DFT results

Within PET-OMat-S (machine-learned potential), CuAsSe [P-3m1] is found to have an elastic constant C44 of 19.42 GPa, a Poisson's ratio (Hill) of 0.368, a polycrystalline longitudinal sound velocity of 4.039 km/s, an aggregate shear-wave velocity VS of 1.845 km/s and a θD from the mean sound velocity of 220.7 K.
Within SevenNet-0 (machine-learned potential), rhombohedral Cd2BiSbO6 [#148] is found to have an elastic constant C44 of 52.71 GPa, a Poisson's ratio (Hill) of 0.314, a polycrystalline longitudinal sound velocity of 5.104 km/s, an aggregate shear-wave velocity VS of 2.658 km/s and a θD from the mean sound velocity of 364.9 K.
Within PET-OMAD-S (machine-learned potential), tetragonal V3TaRu2 [#123] is found to have an elastic constant C44 of 88.28 GPa, a Poisson's ratio (Hill) of 0.345, a polycrystalline longitudinal sound velocity of 5.528 km/s, an aggregate shear-wave velocity VS of 2.691 km/s and a θD from the mean sound velocity of 375.6 K.
tetragonal K4InBr5 [#87] was studied in PET-MAD-S 1.6+D3(BJ) (machine-learned potential), where its elastic constant C44 equals 4.51 GPa, its Poisson's ratio (Hill) equals 0.294, its polycrystalline longitudinal sound velocity equals 3.009 km/s, its aggregate shear-wave velocity VS equals 1.626 km/s and its θD from the mean sound velocity equals 164.7 K.
Within HSE06, Zr2AgCu [P4/mmm] is found to have an elastic constant C44 of 55.64 GPa.
Within SevenNet-0 (machine-learned potential), RbNa2As [R-3m] (remark: doubtful: it relaxed to a cell whose proportions differ from the given one's by over 8%) is found to have an elastic constant C44 of 4.92 GPa, a Poisson's ratio (Hill) of 0.245, a polycrystalline longitudinal sound velocity of 3.205 km/s, an aggregate shear-wave velocity VS of 1.864 km/s and a θD from the mean sound velocity of 191.7 K.
Within PET-OMat-S (machine-learned potential), trigonal NiAuPb2 [#164] is found to have an elastic constant C44 of 27.56 GPa, a Poisson's ratio (Hill) of 0.359, a polycrystalline longitudinal sound velocity of 2.765 km/s, an aggregate shear-wave velocity VS of 1.296 km/s and a θD from the mean sound velocity of 154.0 K.
Within SevenNet-0 (machine-learned potential), tetragonal MgCdZn2O4 [#111] is found to have an elastic constant C44 of 53.44 GPa, a Poisson's ratio (Hill) of 0.367, a polycrystalline longitudinal sound velocity of 5.617 km/s, an aggregate shear-wave velocity VS of 2.575 km/s and a θD from the mean sound velocity of 363.1 K.
Au3Hg2In3Te8 [P-4] was studied in SevenNet-l3i5 (machine-learned potential), where its elastic constant C44 equals 16.48 GPa, its Poisson's ratio (Hill) equals 0.369, its polycrystalline longitudinal sound velocity equals 2.784 km/s, its aggregate shear-wave velocity VS equals 1.270 km/s and its θD from the mean sound velocity equals 129.9 K.
rhombohedral CaTaN2 [#166] was studied in PET-OMat-S (machine-learned potential), where its elastic constant C44 equals 138.2 GPa, its Poisson's ratio (Hill) equals 0.207, its polycrystalline longitudinal sound velocity equals 6.624 km/s, its aggregate shear-wave velocity VS equals 4.026 km/s and its θD from the mean sound velocity equals 575.1 K.
Within PBEsol, cubic Ca6ZrS8 [#225] is found to have an elastic constant C44 of 30.09 GPa, a Poisson's ratio (Hill) of 0.227, a polycrystalline longitudinal sound velocity of 6.076 km/s, an aggregate shear-wave velocity VS of 3.610 km/s and a θD from the mean sound velocity of 416.6 K.
cubic TaMn [#221] was studied in r2SCAN, where its elastic constant C44 equals 99.14 GPa, its Poisson's ratio (Hill) equals 0.283, its polycrystalline longitudinal sound velocity equals 5.541 km/s, its aggregate shear-wave velocity VS equals 3.046 km/s and its θD from the mean sound velocity equals 417.8 K.
tetragonal Ba2SrZn [#123] was studied in PET-MAD-S 1.6 (machine-learned potential), where its elastic constant C44 equals 10.03 GPa, its Poisson's ratio (Hill) equals 0.311, its polycrystalline longitudinal sound velocity equals 2.316 km/s, its aggregate shear-wave velocity VS equals 1.213 km/s and its θD from the mean sound velocity equals 112.5 K.
Within PET-MAD-S 1.6 (machine-learned potential), tetragonal Ca4GaP [#123] is found to have an elastic constant C44 of 15.35 GPa, a Poisson's ratio (Hill) of 0.282, a polycrystalline longitudinal sound velocity of 4.921 km/s, an aggregate shear-wave velocity VS of 2.711 km/s and a θD from the mean sound velocity of 290.8 K.
Within PET-MAD-S 1.6 (machine-learned potential), tetragonal RbCdAs [#129] is found to have an elastic constant C44 of 12.32 GPa, a Poisson's ratio (Hill) of 0.245, a polycrystalline longitudinal sound velocity of 2.994 km/s, an aggregate shear-wave velocity VS of 1.740 km/s and a θD from the mean sound velocity of 185.7 K.
rhombohedral GaAlPSb [#160] was studied in PET-MAD-S 1.6 (machine-learned potential), where its elastic constant C44 equals 31.64 GPa, its Poisson's ratio (Hill) equals 0.264, its Vickers hardness (empirical model) equals 5.397 GPa, its polycrystalline longitudinal sound velocity equals 5.130 km/s, its aggregate shear-wave velocity VS equals 2.907 km/s and its θD from the mean sound velocity equals 331.4 K.
Within PET-OMAD-S (machine-learned potential), tetragonal Zn5In2S8 [#119] is found to have an elastic constant C44 of 37.57 GPa, a Poisson's ratio (Hill) of 0.294, a polycrystalline longitudinal sound velocity of 4.650 km/s, an aggregate shear-wave velocity VS of 2.513 km/s and a θD from the mean sound velocity of 302.0 K.
Within PET-OMat-S (machine-learned potential), tetragonal ZrHf2W [#123] is found to have an elastic constant C44 of 27.09 GPa, a Poisson's ratio (Hill) of 0.369, a polycrystalline longitudinal sound velocity of 3.334 km/s, an aggregate shear-wave velocity VS of 1.521 km/s and a θD from the mean sound velocity of 185.4 K.
CdHg6S7 [R3m] was studied in PBEsol, where its elastic constant C44 equals 13.80 GPa, its Poisson's ratio (Hill) equals 0.379, its polycrystalline longitudinal sound velocity equals 3.364 km/s, its aggregate shear-wave velocity VS equals 1.487 km/s and its θD from the mean sound velocity equals 170.3 K.
Within PET-OMat-S (machine-learned potential), hexagonal YScB4 [#191] is found to have an elastic constant C44 of 173.0 GPa, a Poisson's ratio (Hill) of 0.100, a polycrystalline longitudinal sound velocity of 9.329 km/s, an aggregate shear-wave velocity VS of 6.218 km/s and a θD from the mean sound velocity of 909.1 K.
Within PET-OMAD-S (machine-learned potential), rhombohedral magnesium metasilicate [#155] is found to have an elastic constant C44 of 126.5 GPa, a Poisson's ratio (Hill) of 0.253, a polycrystalline longitudinal sound velocity of 9.898 km/s, an aggregate shear-wave velocity VS of 5.693 km/s and a θD from the mean sound velocity of 913.8 K. Experimentally, MgSiO3 (Pbca) has a Poisson's ratio of 0.215 (295 K, Voigt-Reuss-Hill average of measured elastic constants) and a Debye temperature of 732 K (single crystal, from elastic constants, mean sound speed from measured single-crystal elastic constants). Experimentally, MgSiO3 (perovskite, Pnma) has a longitudinal speed of sound of 11.1 km/s (298 K) and a transverse speed of sound of 6.69 km/s (298 K).
Within PBEsol, PbAl2HfSe6 [R-3] is found to have an elastic constant C44 of 20.63 GPa, a maximum zone-centre vibrational frequency of the computational cell of 318.0 1/cm, a Poisson's ratio (Hill) of 0.251, a polycrystalline longitudinal sound velocity of 3.609 km/s, an aggregate shear-wave velocity VS of 2.080 km/s and a θD from the mean sound velocity of 231.9 K.
Within PET-OMat-S+D3(BJ) (machine-learned potential), hexagonal chromium diphosphide [#187] is found to have an elastic constant C44 of 113.4 GPa, a Poisson's ratio (Hill) of 0.265, a polycrystalline longitudinal sound velocity of 7.184 km/s, an aggregate shear-wave velocity VS of 4.060 km/s and a θD from the mean sound velocity of 561.3 K.
Within PET-MAD-S 1.6 (machine-learned potential), tetragonal Ag6TaNbS8 [#115] is found to have an elastic constant C44 of 10.17 GPa, a Poisson's ratio (Hill) of 0.237, a polycrystalline longitudinal sound velocity of 3.080 km/s, an aggregate shear-wave velocity VS of 1.809 km/s and a θD from the mean sound velocity of 196.0 K.
La2NiZnC [P4/mmm] was studied in PET-OMat-S (machine-learned potential), where its elastic constant C44 equals 31.95 GPa, its Poisson's ratio (Hill) equals 0.303, its polycrystalline longitudinal sound velocity equals 4.446 km/s, its aggregate shear-wave velocity VS equals 2.361 km/s and its θD from the mean sound velocity equals 283.9 K.
Within MACE-MPA-0 (machine-learned potential), rhombohedral GaAlNP [#160] is found to have an elastic constant C44 of 39.66 GPa, a Poisson's ratio (Hill) of 0.291, a Vickers hardness (empirical model) of 6.469 GPa, a polycrystalline longitudinal sound velocity of 6.272 km/s, an aggregate shear-wave velocity VS of 3.402 km/s and a θD from the mean sound velocity of 449.5 K.
cubic Ni7Zn [#225] was studied in PBEsol, where its elastic constant C44 equals 142.1 GPa, its largest on-site spin moment equals 0.482 μB, its Poisson's ratio (Hill) equals 0.303, its polycrystalline longitudinal sound velocity equals 6.118 km/s, its aggregate shear-wave velocity VS equals 3.252 km/s and its θD from the mean sound velocity equals 492.5 K.
ScGeTe3 [P-31m] was studied in PET-OMat-S+D3(BJ) (machine-learned potential), where its elastic constant C44 equals 12.20 GPa and its Poisson's ratio (Hill) equals 0.230.
Within EAM (force field), Ti3Ni2Ag3 [P-62m] is found to have an elastic constant C44 of 43.11 GPa, a Poisson's ratio (Hill) of 0.349, a polycrystalline longitudinal sound velocity of 4.677 km/s, an aggregate shear-wave velocity VS of 2.250 km/s and a θD from the mean sound velocity of 296.9 K.
tetragonal Ta2W2Mo [#107] was studied in MACE-MPA-0 (machine-learned potential), where its elastic constant C44 equals 88.94 GPa, its Poisson's ratio (Hill) equals 0.342, its polycrystalline longitudinal sound velocity equals 5.274 km/s, its aggregate shear-wave velocity VS equals 2.587 km/s and its θD from the mean sound velocity equals 338.1 K.
Within PET-OMAD-S (machine-learned potential), PbGaAlS4 [P4/nbm] is found to have an elastic constant C44 of 19.53 GPa, a Poisson's ratio (Hill) of 0.274, a polycrystalline longitudinal sound velocity of 3.918 km/s, an aggregate shear-wave velocity VS of 2.187 km/s and a θD from the mean sound velocity of 256.3 K.
Within PET-OMat-S+D3(BJ) (machine-learned potential), ZnGeN2 [I-42d] is found to have an elastic constant C44 of 138.7 GPa, a Poisson's ratio (Hill) of 0.260, a polycrystalline longitudinal sound velocity of 7.018 km/s, an aggregate shear-wave velocity VS of 3.996 km/s and a θD from the mean sound velocity of 586.7 K.